Computed values

When Ti4Fe2O in C2/m (+0.5% biaxial strain in the (001) plane) is calculated with PET-OMAD-S (machine-learned potential), the mean atomic volume is 12.8 Å3/atom. Experimentally, unstrained Ti4Fe2O (Fd-3m) has a volume of 12.82 Å³/atom (diffraction).

We ran DFT (PBEsol) on tetragonal PbTiO3 in P4mm (-0.8% biaxial strain in the (001) plane) and found that its mean atomic volume is 12.7 Å3/atom. In experiments on unstrained PbTiO3 (P4mm), the volume is 12.67 Å³/atom (158 K, diffraction).

When LaNi2Sn2 in #139 is calculated with DFT (PBEsol), the mean atomic volume is 20.2 Å3/atom.

When BAlAsBi in #160 is calculated with PET-OMat-S (machine-learned potential), the mean atomic volume is 22.6 Å3/atom.

When FeCoPdNi in #99 is calculated with EAM (force field), the mean atomic volume is 12.2 Å3/atom.

We ran DFT (PBEsol) on Bi2RuFeO6 in #146 (biaxial ε∥ = -1.2%, (0001) plane) and found that its mean atomic volume is 12.1 Å3/atom.

When MoCrB8 in #12 (pressure: 6 GPa) is calculated with PET-OMat-S (machine-learned potential), the mean atomic volume is 7.8 Å3/atom.

When AgLiTaNbO6 in #146 (uniaxial strain ε = +1% along [0001]) is calculated with MACE-MPA-0 (machine-learned potential), the mean atomic volume is 12.1 Å3/atom.

When TiVO4 in #7 (biaxial ε∥ = +2.25%, (001) plane) is calculated with PET-OMat-S (machine-learned potential), the mean atomic volume is 10.9 Å3/atom.

We ran WC on cubic Laves phase Au2Pb (biaxial ε∥ = +1.2%, (110) plane) and found that its mean atomic volume is 21.5 Å3/atom. Experiment gives unstrained Au2Pb (Fd-3m) a volume of 20.75 Å³/atom (diffraction).

We ran DFT (PBE) on LaFe2Si2 in I4/mmm and found that its mean atomic volume is 16.3 Å3/atom.

When magnesium germanium nitride in #156 is calculated with PBE+D3, the mean atomic volume is 12.1 Å3/atom.

We ran DFT (PBEsol) on K2BaGeO4 in #82 (pressure: 6 GPa) and found that its mean atomic volume is 16.8 Å3/atom.

When Fe2CoPtNi8 in #38 is calculated with PET-OMat-S (machine-learned potential), the mean atomic volume is 11.4 Å3/atom.

We ran DFT (PBEsol) on CsCl-type nickel monoaluminide (uniaxial strain ε = -2% along [110]) and found that its mean atomic volume is 11.6 Å3/atom. When unstrained NiAl (Pm-3m) is measured, the volume is 11.96 Å³/atom (diffraction).

We ran DFT (PBEsol) on BaSrTa2O6 in #38 and found that its mean atomic volume is 13.3 Å3/atom.

When Sr2HfTiO6 in #123 is calculated with DFT (PBEsol), the mean atomic volume is 12.9 Å3/atom.

When GaAlN2 in #160 is calculated with DFT (PBE), the mean atomic volume is 11.3 Å3/atom.

We ran MACE-MPA-0 (machine-learned potential) on Au8S in #71 and found that its mean atomic volume is 19.7 Å3/atom.

When L12 FeNi3 is calculated with DFT (PBEsol), the mean atomic volume is 10.6 Å3/atom. When it is measured, the volume is 11.14 Å³/atom (diffraction).

When Bi2Te2Se in #166 (biaxial ε∥ = -4.5%, (0001) plane) is calculated with PBE+D3(BJ), the mean atomic volume is 30.4 Å3/atom.

We ran DFT (PBE) on Zn4GeSi3Sb8 in #81 and found that its mean atomic volume is 29.0 Å3/atom.

When SrSc2SnO6 in #155 is calculated with DFT (PBEsol), the mean atomic volume is 12.7 Å3/atom.

When TaNbO5 in P2/m is calculated with MACE-MPA-0 (machine-learned potential), the mean atomic volume is 12.9 Å3/atom.

We ran DFT-LDA on Nb2WMo in P2/m and found that its mean atomic volume is 16.0 Å3/atom.

When SiSn in #51 (biaxial ε∥ = -2.4%, (100) plane) is calculated with vdW-DF-C09, the mean atomic volume is 26.4 Å3/atom.

We ran SevenNet-l3i5 (machine-learned potential) on Sn6PbSi3 in #8 (uniaxial strain ε = -1.5% along [100]) and found that its mean atomic volume is 31.5 Å3/atom.

When InAl5P2As4 in #25 (biaxial ε∥ = -2.4%, (010) plane) is calculated with PET-OMat-S (machine-learned potential), the mean atomic volume is 22.7 Å3/atom.

We ran DFT (PBE) on chalcopyrite lithium indium disulfide and found that its mean atomic volume is 23.3 Å3/atom. Experimentally, LiInS2 (Pna21) has a volume of 22.43 Å³/atom (diffraction).

When CoNi3Si8 in Cmmm (+3% uniaxial strain along [010]) is calculated with GFN1-xTB (tight binding), the mean atomic volume is 14.6 Å3/atom.

When TlGa3AlP5 in R3m is calculated with DFT (PBEsol), the mean atomic volume is 21.4 Å3/atom.

We ran PET-OMat-S+D3(BJ) (machine-learned potential) on GaAlPSb in #160 and found that its mean atomic volume is 24.2 Å3/atom.